DFT-r2SCAN predicts that hcp Zr (at 4 GPa) has an average volume per atom of 22.6 Å^3/atom. Experiment gives Zr (P63/mmc) at ambient pressure a volume of 23.28 Å³/atom (diffraction).